formula  symmetry  case  functional  remark  result  experiment
Pd1 Ra1 Si1  P2$_1$3  (210)-oriented surface  DFT-PBEsol  -  work function 3.04 eV  -
SiSe2  Ibam  Al on Si's site  r²SCAN+rVV10, against HSE06's band edges  relaxed again to a volume 8% smaller than its try's  dopant acceptor level above the valence-band top 0.64 eV; defect's deepest level, from the nearer band edge 0.64 eV  -
Cu2 Ni10 Y5  Imm2  -  DFT-PBEsol  -  magnetic moment 0.00 μB/atom  -
O5 V2  C2/m  -  r²SCAN+D4  -  calculated band gap 0.73 eV  O5 V2 (orthorhombic layered (Pmmn)): optical gap 2.3 eV (single crystal, 300 K, transmission EELS)
Cr1 Cu1 O4  P-1  -  r²SCAN+U+rVV10  -  density 3.52 g/cm³  -
Ag5 Cu1 O8 V2  P1  -  DFT-r2SCAN  -  volume 13.9 Å³/atom  -
Ge1 N2 Sc1 V2  P6$_3$/mmc  -  DFT-r2SCAN  -  formation energy -1.26 eV/atom  -
Ba1 N2 Zr1  P4/nmm  -  DFT-HSE06  -  volume 18.1 Å³/atom  -
Cs3 P8 Ta1  I4/mcm  -  DFT-HSE06  -  calculated band gap 2.04 eV  -
C1 Ge1 Mn2  P6$_3$/mmc  -  DFT-r2SCAN  -  shear modulus 96 GPa; Young's modulus 242 GPa  -
Co4 In1 Pa1  F-43m  -  DFT-r2SCAN  -  density 10.98 g/cm³; energy above competing phases 64 meV/atom; cohesive energy 4.70 eV/atom; states at Fermi level 0.47 per eV per atom  -
T′-phase Nd$_2$CuO$_4$  -  -  DFT-r2SCAN  -  formation energy -2.83 eV/atom  -